Calculations on MnCoAlSi (space group F$\bar{4}$3m) with PET-OMat-S (machine-learned potential) yield an atomic volume of 11.2 A^3/atom.

Calculations on yttrium nickel borocarbide (space group I4/mmm) (+1.5% biaxial strain in the (110) plane) with MACE-MPA-0 (machine-learned potential) yield an atomic volume of 11.1 A^3/atom.

With HSE06, we obtain for Pb3As2O8 (space group C2) (on the lattice of Pb3V2O8) a theoretical lowest direct band-gap energy E$_{dir}$ of 4.747 eV.

With PBE, we obtain for beta-silver bismuth diselenide (+1.2% biaxial strain in the (11-20) plane) a c lattice constant of 20.10 Å, a calculated density of 7.706 g/cm^3, an average nearest-neighbor distance ⟨d$_{NN}$⟩ of 2.909 Å, a shortest Bi–X distance (X in the first shell) of 2.989 Å, a largest Bi–ligand distance in the first coordination shell of 3.000 Å and a strain component in the direction normal to (11$\bar{2}$0) of -1.138 %. Experiment gives unstrained AgBiSe2 (R-3m) a = 4.165, c = 19.793 Å (diffraction). Experiment gives unstrained AgBiSe2 (room-temperature phase, hexagonal, P-3m1) a density of 7.94 g/cm³ (298 K, X-ray).